With r2SCAN, we obtain for ordered AgGaTe1.5Se0.5 (Fmm2) an average DOS within approximately ±0.4 eV of the Fermi level of 0.095 states/eV per atom and a ΔH_mix relative to AgGaTe2 (P-4m2) and AgGaSe2 (P-4m2) of 9.095 meV/atom. Calculations on Pb substituting for In in Hf2Ir2Co2InGa (P-4m2) (1 in 4) with PBEsol+DMFT yield a largest paramagnetic-state d-shell local moment at long times of 0.859 μ_B and a largest instantaneous d-electron local moment of 1.565 μ_B. With optPBE-vdW, we obtain for Cs2PbSn2Te4 (C2/m) (remark: doubtful: it includes the strain energy of another functional's geometry) a formation energy of -0.65 eV per atom. Calculations on ordered Zn0.25Cd0.75Se (Amm2) with HSE06 yield a calculated band-gap energy of 1.79 eV. With PET-MAD-S 1.6 (machine-learned potential), we obtain for ScTi2Ru3 (P4/mmm) a lowest zone-center optical phonon frequency (negative if imaginary) of 90.60 cm^-1. With r2SCAN, we obtain for YGeS (I4/mmm) a calculated band-gap energy of 0.00 eV. With HSE06, we obtain for NiZn13(110) surface (C2/m) (film thickness 12.0 Å) a calculated band-gap energy of 0.00 eV. With HSE06, we obtain for a neutral Pd monovacancy (site 2 of 3) in Mn2Pd5Sb (Pbam) (32-atom simulation cell) an average DOS within approximately ±0.4 eV of the Fermi level of 0.278 states/eV per atom, a M_tot per cell of 0.080 μ_B and a largest local spin magnetic moment μ_spin of 4.531 μ_B. Calculations on Si at the N position (site 1 of 3) in InAl5N3P3 (P3m1) (site fraction 1/12) with HSE06 yield an average DOS within approximately ±0.4 eV of the Fermi level of 0.038 states/eV per atom. With MACE-MPA-0 (machine-learned potential), we obtain for K4AuCuP2 (C2/m) a G_Hill of 10.16 GPa, a VRH-averaged elastic modulus E of 26.32 GPa, a highest Gamma-point phonon wavenumber of the calculated cell of 328.7 cm^-1, a Hill-averaged Poisson ratio of 0.295, a longitudinal sound velocity v_l (polycrystalline) of 3.088 km s⁻¹ and a S-wave velocity of the polycrystalline material of 1.665 km s⁻¹. With r2SCAN, we obtain for Cu at the Ru position in MgRu2B2 (P4/mbm) (site fraction 1/12) a unit cell dimension a of 6.077 angstrom, a c-axis lattice parameter of 2.870 angstrom, an average distance from the dopant site to its 6 nearest neighbors of 2.375 angstrom and a volume change per atom of 0.073 %. With HSE06, we obtain for Ru(11-20) surface (R-3m) (film thickness 5.4 Å) a calculated band-gap energy of 0.00 eV. Experimentally, bulk Ru (P63/mmc) has a band gap of 0 eV (a metal, no gap). With PBEsol, we obtain for the (100) surface of V2RhGa (I4/mmm) (4.1 Å film) a surface energy σ of 2.24 J/m^2. Calculations on Ni2CuAl (Pmmm) with HSE06 yield an average DOS within approximately ±0.2 eV of the Fermi level of 0.219 states/eV per atom and a mean carrier speed at the Fermi energy of 8.904 10⁵ m/s. Calculations on the (110) surface of Ba3In2Ge4 (C2/m) (8.4 Å film) with r²SCAN+SOC yield an electron affinity of 2.62 eV. Calculations on a neutral I self-interstitial in BeCu2I4 (I-42m) (35-atom simulation cell) with r2SCAN yield a greatest distance moved by any host atom of 1.198 angstrom.